Computed values

## Al2TaTi (space group C2/m), neutral point defect Va(Ti) (next to 8 Al, 2 Ta and 2 Ti), 36-atom cell
AM05 results
average DOS within approximately ±0.4 eV of the Fermi level: 0.658 states/eV per atom

## Sm-type lithium, point defect Cd(Li) (site 1 of 2), 1 in 48
GGA-PBE results
average DOS within approximately ±0.4 eV of the Fermi level: 0.456 states/eV per atom

## LaCuSi (space group P63/mmc)
GGA-PBE results
average DOS within approximately ±0.4 eV of the Fermi level: 0.598 states/eV per atom

## MoN2Ta (space group P6_3/mmc), point defect O(N), 25% O
r2SCAN+rVV10 results
average DOS within approximately ±0.4 eV of the Fermi level: 0.258 states/eV per atom

## rock-salt zirconium nitride (space group Fm-3m)
GGA-PBE results
average DOS within approximately ±0.4 eV of the Fermi level: 0.315 states/eV per atom

## SSe7Sn2Zr2 (space group Cm)
r2SCAN+rVV10 results
average DOS within approximately ±0.4 eV of the Fermi level: 0.165 states/eV per atom

## hcp Y (space group P63/mmc), neutral C interstitial, 36-atom cell
SCAN results
average DOS within approximately ±0.4 eV of the Fermi level: 1.528 states/eV per atom

## C4NbTa3 (space group Pm-3m), vanadium substitutional on niobium, 1 in 4
LDA results
average DOS within approximately ±0.4 eV of the Fermi level: 0.363 states/eV per atom

## MoSi8W3 (space group Immm)
r²SCAN results
average DOS within approximately ±0.4 eV of the Fermi level: 0.099 states/eV per atom

## AlAsGaN (space group Pmm2), point defect C(N), 12.5% C
GGA-PBE results
average DOS within approximately ±0.4 eV of the Fermi level: 0.176 states/eV per atom

## Sn2S3Te (space group Imm2)
revPBE+D3(BJ) results
average DOS within approximately ±0.4 eV of the Fermi level: 0.166 states/eV per atom

## InGaNAs (space group R3m), neutral In vacancy, 28-atom cell
GGA-PBE results
remark: doubtful
average DOS within approximately ±0.4 eV of the Fermi level: 0.271 states/eV per atom

## TiRu2Al (space group P4/mmm)
r²SCAN results
average DOS within approximately ±0.4 eV of the Fermi level: 0.517 states/eV per atom

## NbO6Sr2Ti (space group P4/mmm), neutral point defect C(i), 30-atom cell
GGA-PBE results
average DOS within approximately ±0.4 eV of the Fermi level: 0.154 states/eV per atom

## Cu2SeTe (space group Pmm2), In substituting for Cu (8-fold site), 1 in 16
PBE+D3(BJ) results
average DOS within approximately ±0.4 eV of the Fermi level: 0.378 states/eV per atom

## CGeSi2 (space group P3m1), point defect N(C) (site 2 of 2), 1 in 8
GGA-PBEsol results
average DOS within approximately ±0.4 eV of the Fermi level: 0.201 states/eV per atom

## FeMnNiPt (space group P4mm), neutral point defect Va(Pt), 32-atom cell
r²SCAN results
average DOS within approximately ±0.4 eV of the Fermi level: 0.589 states/eV per atom
spin polarization near EF: -46.60 %
net spin magnetic moment per cell: 63.28 Bohr magnetons
largest atomic spin magnetic moment: 3.719 Bohr magnetons

## PbS2Ta (space group P6_3/mmc)
GGA-PBE results
remark: doubtful
average DOS within approximately ±0.4 eV of the Fermi level: 0.329 states/eV per atom

## Al2IrMg (space group Fm-3m), point defect Ag(Mg), 1 in 8
LAK results
average DOS within approximately ±0.4 eV of the Fermi level: 0.250 states/eV per atom

## LiMnAs (space group P4/nmm)
RPBE results
average DOS within approximately ±0.4 eV of the Fermi level: 0.465 states/eV per atom
spin polarization near EF: -0.28 %
largest atomic spin magnetic moment: 1.848 Bohr magnetons
measured: LiMnAs (tetragonal, antiferromagnetic, P4/nmm): ordered moment = 3.72 μB (for Mn, 1.6 K, neutron powder diffraction)

## Mo3S8Sn (space group P-6m2)
optB88-vdW results
average DOS within approximately ±0.4 eV of the Fermi level: 0.093 states/eV per atom

## AlAsInSb (space group R3m)
PBE+D3 results
average DOS within approximately ±0.4 eV of the Fermi level: 0.070 states/eV per atom

## AsBaPt (space group P2_13)
GGA-PBEsol results
average DOS within approximately ±0.4 eV of the Fermi level: 0.424 states/eV per atom

## manganese diselenide (MnSe2) (space group Pa-3)
r²SCAN results
average DOS within approximately ±0.4 eV of the Fermi level: 0.567 states/eV per atom
spin polarization near EF: -11.36 %
largest atomic spin magnetic moment: 3.275 Bohr magnetons
measured: MnSe2 (pyrite, Pa-3): ordered moment = 5 μB (for Mn)

## AgIrSi2 (space group Pmn2_1)
PW91 results
average DOS within approximately ±0.4 eV of the Fermi level: 0.346 states/eV per atom

## TiNbMoSi6 (space group P2)
r²SCAN results
average DOS within approximately ±0.4 eV of the Fermi level: 0.305 states/eV per atom

## S4SnTi (space group C2/m)
PBE+D3(BJ) results
average DOS within approximately ±0.4 eV of the Fermi level: 0.209 states/eV per atom

## Cd3O4Zn (space group Pm-3m)
optB88-vdW results
remark: doubtful
average DOS within approximately ±0.4 eV of the Fermi level: 0.042 states/eV per atom

## O3-NaO2Ti, point defect Hf(Ti), 25% Hf
GGA-PBEsol results
average DOS within approximately ±0.4 eV of the Fermi level: 0.478 states/eV per atom

## HfSe6TiZr (space group P3m1)
r²SCAN results
average DOS within approximately ±0.4 eV of the Fermi level: 0.142 states/eV per atom

## ZrSnS3Te (space group P3m1)
LDA results
average DOS within approximately ±0.4 eV of the Fermi level: 0.257 states/eV per atom

## Ni2Pd2Pt2Si3 (space group Amm2)
WC results
average DOS within approximately ±0.4 eV of the Fermi level: 0.257 states/eV per atom